Cu2WS2Se2 (Fmm2) (at 4 GPa) was studied in PBE, where its calculated minimum vertical band gap equals 1.240 eV.

alpha-NaOH (+1.5% biaxial strain in the (001) plane) was studied in PET-OMat-S (machine-learned potential), where its E(ε) − E(0) equals 0.855 meV per atom and its half-trace of the in-plane stress tensor (compression negative) equals 0.799 GPa.

Within HSE06@PBE, Ge2 Hf1 O8 Zr1 (I4̄, #82) (-1.5% uniaxial strain along [110]) is found to have a calculated bandgap energy of 5.90 eV.

Sn1 Te2 Zn1 (R3̄m, #166) was studied in PET-OMAD-S (machine-learned potential), where its V/N equals 26.4 Å3/atom.

Within SCAN, K1 Li1 Nb2 O6 (R3m, #160) (-1.6% biaxial strain in the (0001) plane) (remark: doubtful) is found to have an orientationally averaged effective hole mass (harmonic average) of 1.993 m₀.

Within LDA, Cu3CTe (Pmmm) (on the lattice of Cu3CSe) is found to have a N(E) within ~0.2 eV of E_F of 0.516 states/eV per atom.

Within PBEsol, zinc blende SiGe (F4̄3m, #216) is found to have a calculated minimum vertical band gap of 1.606 eV.

Co1 Mn1 Sc1 Zr1 (P4mm, #99) was studied in PBEsol, where its E_form equals -0.17 eV atom⁻¹.

Within PBEsol, Cs1 I3 Pb1 (Amm2, #38) is found to have a crystal density of 5.093 g/cm3, a mean nearest-neighbour distance of 3.300 angstrom, a unit-cell parameter a of 6.369 angstrom, a cell length b of 12.15 angstrom, a unit-cell parameter c of 12.15 angstrom and a shortest interatomic distance involving Pb of 3.150 angstrom.

Within PBEsol, Cd5SeTe4 (I4/mmm) (+2% uniaxial strain along [110]) is found to have a unit-cell parameter a of 4.227 angstrom, a unit-cell parameter c of 29.59 angstrom, a crystal density of 7.234 g/cm3, a mean nearest-neighbour distance of 2.890 angstrom, a shortest Cd–X distance (X in the first shell) of 2.789 angstrom and a distance from cadmium to the furthest atom in its first coordination sphere of 3.071 angstrom.

Within PBE+D3(BJ)-ATM, sulvanite Cu₃NbSe₄ (P4̄3m, #215) is found to have an E_form of -0.44 eV atom⁻¹.

Within LDA, Cu1 H2 In1 O2 (C2, #5) is found to have a N(E) within ~0.2 eV of E_F of 0.043 states/eV per atom.

Ag1 Cu1 N1 (P6̄m2, #187) was studied in SevenNet-l3i5 (machine-learned potential) (remark: without LO-TO splitting), where its highest optical phonon frequency at Γ equals 370 cm^-1.

Ti (Im-3m) was studied in PBEsol, where its N(E) within ~0.2 eV of E_F equals 2.154 states/eV per atom and its mean Fermi velocity ⟨v_F⟩ equals 3.117 10⁵ m/s.

LaFeSi (P4/nmm) (at 15 GPa) was studied in PBEsol, where its ΔV/V equals -13.84 %.

AlPO4 (I-4) (-2% biaxial strain in the (001) plane) was studied in PET-MAD-S 1.6 (machine-learned potential), where its E(ε) − E(0) equals 1.088 meV per atom and its half-trace of the in-plane stress tensor (compression negative) equals -0.245 GPa.

Within r2SCAN+D3(BJ), Cu1 In1 (Pm3̄m, #221) is found to have a N(E) within ~0.2 eV of E_F of 0.375 states/eV per atom.

orthorhombic RuTe₂ was studied in PBE, where its V/N equals 24.1 Å3/atom. Experimentally, it has a volume of 22.66 Å³/atom (diffraction).

Si4 Sn1 (C2/m, #12) was studied in PET-OMat-S (machine-learned potential), where its bulk modulus B equals 73 GPa.

Within WC, Ru2Co2PdNi3 (Pmm2) is found to have a V/N of 11.8 Å3/atom.

Ga1 S1 (R3̄m, #166) (-2% uniaxial strain along [1-100]) was studied in rev-vdW-DF2 (remark: doubtful: it includes the strain energy of another functional's geometry), where its E(ε) − E(0) equals 2.569 meV per atom.

Ag1 Br2 K1 (P3̄m1, #164) was studied in PBEsol, where its E_form equals -1.08 eV atom⁻¹.

Within rVV10, Ge is found to have a N(E) within ~0.2 eV of E_F of 0.055 states/eV per atom, a Voigt–Reuss–Hill shear modulus of 39.01 GPa, a Hill Young's modulus E_H of 94.43 GPa, a stiffness matrix element C11 of 92.44 GPa, a stiffness matrix element C12 of 35.33 GPa and a stiffness matrix element C44 of 48.07 GPa. Experimentally, Ge (Fd-3m) has a shear modulus of 52 GPa (diamond cubic, 300 K, square root of c44(c11-c12)/2 from single-crystal constants), a Young's modulus of 132 GPa, a C11 of 128.4 GPa (diamond, 298 K), a C12 of 48.26 GPa and a C44 of 67.7 GPa (diamond structure, 298 K).

Al1 As2 In3 P2 (Pm, #6) was studied in PBE, where its V/N equals 26.6 Å3/atom.